* HfNbO₆Sr₂ [P4/mmm, No. 123]: DFT (PBEsol) mean atomic volume 13.4 Å³ per atom
* O₆Pb₂TaZr [P4/mmm, No. 123]: MACE-MPA-0 (machine-learned potential) mean atomic volume 14.3 Å³ per atom
* Ag₄HfS₂Se₂ [P-42₁m, No. 113]: DFT (PBEsol) mean atomic volume 23.3 Å³ per atom
* NbO₄Ru [Cmmm, No. 65], at 5 GPa: DFT (PBEsol) mean atomic volume 10.9 Å³ per atom
* Si₄Sn [R3m, No. 160]: r2SCAN meta-GGA mean atomic volume 22.8 Å³ per atom
* CsCl-type cesium iodide: r2SCAN meta-GGA mean atomic volume 49.1 Å³ per atom [expt.: volume = 47.62 Å³/atom (diffraction)]
* Ag₂Cu₃InSn₂ [Pm, No. 6], +2% uniaxial strain along [010]: MACE-MPA-0 (machine-learned potential) mean atomic volume 18.9 Å³ per atom
* LaNiSi [I4₁md, No. 109], -2% biaxial strain in the (001) plane: DFT-LDA mean atomic volume 18.8 Å³ per atom
* anatase titanium dioxide [I4₁/amd, No. 141]: PET-OMAD-S (machine-learned potential) mean atomic volume 11.3 Å³ per atom [expt.: volume = 11.36 Å³/atom (diffraction)]
* O₈STe₃Y₈ [P4/mmm, No. 123]: DFT (PBEsol) mean atomic volume 18.1 Å³ per atom
* AgI₂Rb [P-3m1, No. 164], at 3 GPa: DFT (PBEsol) mean atomic volume 32.1 Å³ per atom
* Pd [Fm-3m]: PET-OMAD-S (machine-learned potential) mean atomic volume 14.5 Å³ per atom [expt.: volume = 14.75 Å³/atom (diffraction)]
* HfMoN₂ [P-6m2, No. 187]: DFT (PBE) mean atomic volume 12.7 Å³ per atom
* EuCd2As2 [P-3m1]: PET-OMat-S (machine-learned potential) mean atomic volume 25.6 Å³ per atom
* FeNaO₉P₃ [P-6c2, No. 188]: PBE+U mean atomic volume 13.2 Å³ per atom
* CuIn₄O₈Zn [F-43m, No. 216]: DFT (PBE) mean atomic volume 13.1 Å³ per atom